In the lab, unstrained Li2O (Fm-3m) shows a band gap of 8.0 eV. We ran GW (G0W0@PBE) on antifluorite lithium oxide (+2% biaxial strain in the (111) plane) and found that its calculated Eg is 7.19 eV.

We ran PW91 on a 2D sheet of aluminum chloride (remark: without LO-TO splitting) and found that its highest optical phonon frequency at Γ is 479 cm^-1.

We ran MACE-MPA-0 (machine-learned potential) on monoclinic Ti₃Nb₂Ru₅ (space group P2/m) (+1.6% uniaxial strain along [100]) and found that its volume is 15.2 A^3/atom.

We ran PBE on tetragonal NbRe₂ (space group I4/mmm) and found that its density is 16.19 g/cm^3, its mean nearest-neighbor separation is 2.743 angstrom, its lattice parameter a is 3.173 angstrom, its length of lattice vector c is 9.480 angstrom and its average nearest-neighbor distance at the 8-coordinate Re site is 2.745 angstrom.

We ran PET-MAD-S 1.6+D3(BJ) (machine-learned potential) on rhombohedral BiSbSeTe₂ (space group R3m) (+1.2% uniaxial strain along [0001]) and found that its volume is 31.9 A^3/atom.

When monoclinic MgCdZn₂O₄ (space group Pm) is calculated with MACE-MPA-0 (machine-learned potential), the volume is 14.1 A^3/atom.

We ran Stillinger-Weber (force field) on Cd2Zn3Se2Te3 (space group Cm) and found that its volume is 28.0 A^3/atom.

We ran PET-OMat-S (machine-learned potential) on trigonal Hf₃Nb₃CN₅ (space group P3m1) and found that its incompressibility is 262 GPa.

When a 2D sheet of GeCrTe₃ (+2% biaxial strain in its plane) is calculated with r2SCAN, the magnetization M is 0.60 μ_B/atom.

We ran AM05 on rhombohedral InGaNAs (space group R3m) (+2.4% biaxial strain in the (0001) plane) and found that its N(E) within ~0.2 eV of EF is 0.252 states/eV per atom.

We ran PBEsol on tetragonal Nb₃ZrO₈ (space group I4̄2m) (-1.5% biaxial strain in the (110) plane) and found that its volume is 10.2 A^3/atom.

We ran PBE on monoclinic TaNb₂CuAl₇ (space group Cm) (remark: doubtful: the average over energy may be far from the value at the Fermi level itself, and can even change the other way) and found that its N(E) within ~0.4 eV of EF is 0.406 states/eV per atom.

In the lab, ThGa2 (P6/mmm) shows a volume of 22.17 Å³/atom (diffraction). We ran LDA on hexagonal ThGa₂ (space group P6/mmm) and found that its volume is 21.1 A^3/atom.

We ran MACE-MPA-0 (machine-learned potential) on orthorhombic CaSrHf₂O₆ (space group Pmm2) and found that its lowest ω_opt(Γ) (< 0 if imaginary) is 65.69 cm^-1.

We ran vdW-DF-cx on monoclinic GeSiO₄ (space group C2/m) (at 3 GPa) and found that its orientationally averaged effective hole mass (harmonic average) is 1.265 mₑ.

We ran PBEsol on tetragonal KScHf₂O₆ (space group I4̄2m) and found that its orientationally averaged effective hole mass (harmonic average) is 1.186 mₑ.